| Crystal | Space group | System | Functional | Remark | Result | lab value |
|---|---|---|---|---|---|---|
| monoclinic YScGa6N8 | C2/m, No. 12 | - | SevenNet-0 (machine-learned potential) | without LO-TO splitting | highest-frequency Γ mode without LO–TO splitting 671 cm^-1 | - |
| cubic Mg4ReGa | F-43m, No. 216 | - | PBEsol | - | formation energy 0.7 eV per atom | - |
| orthorhombic CoFePtNi | Pmmm, No. 47 | - | PBE | - | mean Fermi speed 3.385 10⁵ m/s; spin polarization ratio near the Fermi energy -55.25 %; maximum atom-resolved spin moment 2.957 μ_B | - |
| tetragonal ordered Sn0.5Ge0.5Se | P4/nmm, No. 129 | - | rev-vdW-DF2 | doubtful: the gap is so narrow that the bands may be crossed or inverted | calculated Eg^dir 0.357 eV | - |
| trigonal CoCuGa3 | P3m1, No. 156 | - | PET-OMat-S (machine-learned potential) | - | lowest q = 0 optical phonon frequency ν_opt (minus sign if imaginary) 117.1 cm^-1 | - |
| hexagonal lanthanum sesquioxide | - | (10-10) plane strained biaxially by -0.75% | PET-OMat-S (machine-learned potential) | - | V/N 16 A^3/atom | unstrained La2O3 (Ia-3): volume 18.62 Å³/atom (diffraction) |
| RbBiS2 | R-3m | - | SCAN | - | V/N 29 A^3/atom | - |
| tetragonal ordered MgS0.4Se0.4Te0.2 | I-4m2, No. 119 | - | PET-OMat-S (machine-learned potential) | - | formation energy -1.2 eV per atom | - |
| rhombohedral indium metal | R-3m, No. 166 | - | LDA | - | density of states N(E) averaged over approximately EF ± 0.4 eV 0.463 states/eV per atom | - |
| rhombohedral SrAl2TiO6 | R32, No. 155 | P = 3 GPa | r2SCAN | - | cell parameter a 5.169 Å; lattice constant c 12.84 Å; density ρ 4.787 g/cm³; mean nearest-neighbour distance 1.905 Å; shortest center-to-vertex distance in the Ti coordination polyhedron 1.911 Å; maximum first-shell bond length around titanium 1.911 Å | - |
| monoclinic ScBN2 | Cm, No. 8 | - | PBE | - | density ρ 2.995 g/cm³; mean nearest-neighbour distance 1.572 Å; cell parameter a 10.01 Å; unit-cell parameter b 3.077 Å; lattice constant c 7.483 Å; cell angle beta (conventional cell) 126.2 ° | - |
| trigonal ordered Mg0.25Zn0.75O | P3m1, No. 156 | ε_biax = +2% in the (0001) plane, all other strains zero | r2SCAN | doubtful | energy relative to the unstrained structure 9.412 meV atom⁻¹ | - |
| monoclinic ScTaCl8 | P2, No. 3 | (001) plane strained biaxially by +2% | optB88-vdW | - | V/N 27 A^3/atom | - |
| tetragonal ordered Cd0.2Hg0.8Te | I-4m2, No. 119 | - | Stillinger-Weber (force field) | - | V/N 34 A^3/atom | - |
| monoclinic ordered Rb0.5Li0.5HO | Pm, No. 6 | - | PBEsol | - | formation energy -1.4 eV per atom | - |
| tetragonal BaPbRu2O6 | P4/mmm, No. 123 | - | PBEsol | doubtful | density of states N(E) averaged over approximately EF ± 0.2 eV 0.534 states/eV per atom; maximum atom-resolved spin moment 0.968 μ_B | - |